First-principles data

beta-magnesium silver antimonide was studied in r²SCAN, where its mean atomic volume equals 22.2 Å3/atom. Experiment gives MgAgSb (I-4c2) a volume of 22.27 Å³/atom (diffraction).
ordered GeS0.5Te0.5 in Cm ((001) biaxial strain, ε = -0.5%) was studied in HSE, where its calculated E_g^dir equals 1.069 eV, its total energy per atom referenced to zero strain equals 0.211 meV per atom and its mean in-plane stress (negative in compression) equals -0.266 GPa.
Within HISS+SOC, TaNi6In in P4/mmm is found to have an average DOS within approximately ±0.2 eV of the Fermi level of 0.123 states/eV per atom.
Within LDA, SrSnF6 in R-3 is found to have a conduction-band effective mass of 0.61 m_0.
SnPbSi2O8 in Cmmm was studied in r²SCAN+rVV10, where its hole effective mass (harmonic mean over directions) equals 1.446 m_0.
Within HISS, FeGaGe in F-43m is found to have a mean atomic volume of 14.5 Å3/atom.
Rh3Pd3Zn3InGa2 in Cmm2 (at a pressure of 8 GPa) was studied in HSE, where its mean atomic volume equals 13.8 Å3/atom.
Ga3P2As in Imm2 (using the Al3P2As cell parameters) was studied in MS0, where its calculated bandgap equals 1.71 eV.
AgPdSn in Amm2 was studied in GGA-PBEsol, where its mean atomic volume equals 18.0 Å3/atom.
B2 rhodium aluminide (+1% uniaxial deformation along [110]) was studied in vdW-DF-cx, where its mean atomic volume equals 13.4 Å3/atom.
KScTe2 in R-3m was studied in MS1, where its conduction-band effective mass equals 0.67 m_0.
Within GGA-PBEsol, Fe3N2 in I4/mmm (+1.5% uniaxial deformation along [100]) (remark: not the ground state) is found to have a mean atomic volume of 8.8 Å3/atom.
Within r²SCAN, ordered InP0.5As0.25Sb0.25 in P-42m is found to have a formation enthalpy of -0.31 eV/atom.
VIr in Pm-3m was studied in SCAN, where its total magnetic moment per atom equals 0.85 Bohr magnetons per atom.
Within GGA-PBEsol, Nb3GaC2 in P63/mmc is found to have a lowest zone-centre optic mode frequency (negative when imaginary) of 63.94 cm-1, an ab-plane electron-phonon resistivity at room temperature of 41.35 μΩ·cm, a phonon-limited resistivity along the c axis at room temperature of 80.26 μΩ·cm, an electron-phonon coupling constant λ of 0.439 and a mean free path of electrons at room temperature of 5.667 nm.
Within MACE-MPA-0 (machine-learned potential), Ba2Au2SnAs in P-6m2 is found to have a bulk modulus of 41 GPa.
Hf2ZnNi3Al2 in P-4m2 was studied in PET-OMat-S (machine-learned potential), where its mean atomic volume equals 14.5 Å3/atom.
aluminum niobate (AlNbO4) in Cmmm was studied in r²SCAN+D3(BJ), where its formation enthalpy equals -3.04 eV/atom.
MgCaO2 in R-3m was studied in LDA, where its static ε_r equals 12.9.
Within LDA, ordered Ga0.5Al0.5As0.5P0.25Sb0.25 in P2 is found to have a bulk modulus of 72 GPa.
Within r²SCAN, Ta5Ru in Cmmm (remark: without LO-TO splitting) is found to have a highest-frequency Γ mode without LO–TO splitting of 200 cm-1.
Sc2TaPt3 in Immm was studied in GGA-PBEsol, where its lowest zone-centre optic mode frequency (negative when imaginary) equals 61.26 cm-1.
Li2InGaTe4 in I-42m was studied in MACE-MPA-0 (machine-learned potential) (remark: without LO-TO splitting), where its highest-frequency Γ mode without LO–TO splitting equals 337 cm-1.
W5Pb in Cmmm was studied in GGA-PBEsol (remark: without LO-TO splitting), where its highest-frequency Γ mode without LO–TO splitting equals 214 cm-1.